triclinic SnAg2SrS3Se in #1
functional: MN15
calculated energy gap: 2.56 eV

tetragonal MnRuSr2O6 in #127
functional: r2SCAN meta-GGA
remark: doubtful: the cells may be in different spin or electronic states, so their differences needn't come from the stated change
total energy with respect to the I4/m-ordered phase: -60.94 meV/atom

Ca2AlSbO6 in Fm-3m
functional: DFT (PBEsol)
remark: without LO-TO splitting
highest-frequency Γ mode without LO–TO splitting: 877 cm⁻¹

monoclinic aluminum niobate in #12, +1.6% [010] uniaxial strain, lateral dimensions fixed
functional: r2SCAN meta-GGA
mean nearest-neighbor separation: 1.865 Å
minimum first-shell coordination distance d_min of Al: 1.842 Å
distance from aluminum to the furthest atom in its first coordination sphere: 1.960 Å

Sn2TiSe5Te in P3m1
functional: r2SCAN+rVV10
cell length a: 3.785 Å
c-axis lattice parameter: 18.89 Å
D_calc: 5.726 g/cm^3
mean nearest-neighbor separation: 2.694 Å

SrReF6 in R-3m
functional: HSE06 hybrid DFT
net magnetization: 0.38 Bohr magnetons per atom

orthorhombic CdCu2SiTe4 in #39
functional: DFT (PBEsol)
electronic density of states near the Fermi level (within about 0.4 eV): 0.258 states/eV per atom
G_VRH: 17.45 GPa
Hill-averaged Young's modulus: 47.14 GPa
Poisson's ratio (Voigt–Reuss–Hill average): 0.350
polycrystalline longitudinal sound velocity: 3.594 km s⁻¹
transverse acoustic velocity vT in polycrystalline form: 1.724 km s⁻¹

hexagonal GaB2As3 in #186, with the lattice vectors of AlB2As3
functional: HSE06 hybrid DFT
calculated smallest direct gap: 0.963 eV

LaBiAl2O6 in P-3m1
functional: RPA@r2SCAN
ΔEf: -2.72 eV atom⁻¹

orthorhombic Al2PtCo2IrMn2 in #74
functional: DFT (PBEsol)
electronic density of states near the Fermi level (within about 0.4 eV): 0.407 states/eV per atom
spin polarisation of the electronic states near the Fermi level: 59.56 %
maximum local spin moment: 3.194 μ_B

monoclinic Y6GeTe3Se2 in #12
functional: DFT (PBEsol)
mean atomic volume: 25.9 Å³ per atom

tetragonal Cu4U2Sb5 in #139
functional: PBEsol+D3(BJ)
electronic density of states near the Fermi level (within about 0.4 eV): 1.183 states/eV per atom
spin polarisation of the electronic states near the Fermi level: 64.77 %
maximum local spin moment: 1.741 μ_B

tetragonal RuTa, (100) in-plane biaxial strain of +1%
functional: TPSS
mean atomic volume: 15.9 Å³ per atom
measured: unstrained RuTa (P4/mmm): volume 15.79 Å³/atom (diffraction)

trigonal AlGaInSb3 in #156
functional: PBE0
calculated energy gap: 1.03 eV

Sc4CPb2 in I4/mmm
functional: DFT (PBEsol)
ΔEf: -0.68 eV atom⁻¹

trigonal ZnCa2O3 in #164, with the lattice vectors of Ca2CdO3
functional: SevenNet-0+D3(BJ) (machine-learned potential)
stiffness matrix element C11: 115.6 GPa
stiffness matrix element C12: 93.50 GPa
stiffness matrix element C13: 32.80 GPa
stiffness matrix element C33: 167.0 GPa
stiffness matrix element C44: 7.33 GPa

monoclinic TaW2HfC4 in #12, with the lattice vectors of TiW2TaC4
functional: r2SCAN meta-GGA
mean nearest-neighbor separation: 2.166 Å
average of the 6 shortest interatomic distances from the Hf site: 2.221 Å

monoclinic Ge5Se5S in #8
functional: HSE06 hybrid DFT
electronic density of states near the Fermi level (within about 0.4 eV): 0.325 states/eV per atom

high-temperature trivanadium pentoxide in #15, at 5 GPa
functional: r2SCAN meta-GGA
distance from vanadium to the furthest atom in its first coordination sphere: 2.127 Å
ΔV/V: -2.143 %

orthorhombic ordered Hf0.5Zr0.5Se5 in #38, (001) in-plane biaxial strain of -1.2%
functional: HSE06+D3(BJ)
energy difference ΔE with respect to the unstrained lattice: 3.216 meV/atom
direction-averaged in-plane stress σip (positive for tension): -1.807 GPa

tetragonal ZnPb3S4 in #123
functional: MS-B86bl
ΔEf: -0.34 eV atom⁻¹

hexagonal Zr4O2SbS in #187, sheared by +1.5% between the [0001] and [1-100] axes
functional: r2SCAN meta-GGA
mean nearest-neighbor separation: 2.416 Å
minimum first-shell coordination distance d_min of Sb: 2.938 Å
distance from antimony to the furthest atom in its first coordination sphere: 2.987 Å

monoclinic CuPt in #5, (100) in-plane biaxial strain of -2.4%
functional: EAM (force field)
energy difference ΔE with respect to the unstrained lattice: 15.14 meV/atom
direction-averaged in-plane stress σip (positive for tension): -8.261 GPa

CaPdO3 in P63/mmc, at 12 GPa
functional: HSE06 hybrid DFT
electron effective mass m*: 0.79 m_0